First-principles data

Ge incorporated on the In sublattice in CuAu-type In₀.₅Ga₀.₅As (1 in 8) was studied in PBE+D3(BJ), where its theoretical energy gap between occupied and unoccupied states equals 0.000 eV.

an ordered Ge₀.₅Si₀.₅O₂(010) slab [Cmmm] (6.1 Å film) was studied in SevenNet-0 (machine-learned potential), where its surface energy σ equals 0.7 J/m^2.

Co1 Te2 [Pnnm] was studied in DFT (PBEsol), where its a equals 5.260 Å, its b-axis length equals 6.194 Å and its length of lattice vector c equals 3.860 Å. As measured, it has a = 5.318, b = 6.319 Å (orthorhombic marcasite, single crystal, 293 K, Pnnm setting, single-crystal X-ray diffraction, on the paper's own axes).

The (10-10) surface of δ′-NbN [P63/mmc] (10.2 Å film) was studied in DFT (PBE), where its surface energy σ equals 2.3 J/m^2.

Within DFT (PBEsol), an ultrathin sheet of ordered GeS₀.₅Se₀.₅ is found to have an a of 3.850 Å, a b-axis length of 4.032 Å and a thickness between the outermost atoms of 2.492 Å.

Bi incorporated on the S sublattice (site 1 of 3) in S6 Sn1 Ti2 [P3̄m1] (16.7% Bi) was studied in PBE0, where its theoretical energy gap between occupied and unoccupied states equals 0.000 eV.

H6 K1 Rb2 Sc1 [Fm3̄m] was studied in revTPSS (remark: doubtful: it includes the strain energy of another functional's geometry), where its formation energy per atom equals -0.4 eV/atom.

Mg incorporated on the Ti sublattice in Sb2 Ti1 [I4/mcm] (1 in 8) was studied in WC (remark: doubtful: it includes the strain energy of another functional's geometry), where its energy of substitution equals 1.3 eV.

Within DFT (LDA), Ag1 Cd1 In2 Mg12 [I4/mmm] is found to have a DOS within ~0.4 eV of E_F of 0.391 states/eV per atom.

Neutral interstitial N in Si2 Zr1 [Fddd] (36-atom cell, Si-rich) was studied in DFT (PBE), where its E_form equals 0.2 eV.

Within SevenNet-l3i5 (machine-learned potential), a neutral Mg vacancy in MgRuSn4 [I4/mcm] (24-atom cell, from the pure elements) is found to have an E_form of 0.5 eV.

B20 MnSi [P2₁3] was studied in DFT (LDA), where its DOS within ~0.2 eV of E_F equals 0.914 states/eV per atom, its electron spin polarization in an energy window around E_F equals -11.58 % and its maximum site-projected spin moment equals 0.718 Bohr magnetons. Measurements on it find an ordered moment of 0.4 μB (B20, for Mn, approximate, helical ordered state).

Sb substituting for Ge (next to 4 Ge) in SnGe [P3m1] (1 in 12) was studied in DFT (PBE), where its energy of substitution equals 0.1 eV.

Se incorporated on the Sb sublattice in Ag4 Sb2 Sr1 [R3̄m] (1 in 8) was studied in DFT (r2SCAN), where its a equals 4.724 Å, its length of lattice vector c equals 25.39 Å, its average distance from the dopant site to its 10 nearest neighbors equals 3.169 Å and its relative change in mean atomic volume equals -0.879 %.

Hf1 O3 Sr1 [Imma] was studied in DFT (r2SCAN) (remark: doubtful: it includes the strain energy of another functional's geometry), where its formation energy per atom equals -3.7 eV/atom. As measured, Hf1 O3 Sr1 (monoclinic) has a formation enthalpy of -3.6972 eV/atom (298 K).

P substituting for N (next to 3 Ti and 3 V) in VZrTiN3 [P3m1] (1 in 12) was studied in DFT (PBEsol), where its a equals 3.094 Å, its length of lattice vector c equals 7.479 Å, its average distance from the dopant site to its 6 nearest neighbors equals 2.341 Å and its relative change in mean atomic volume equals 5.033 %.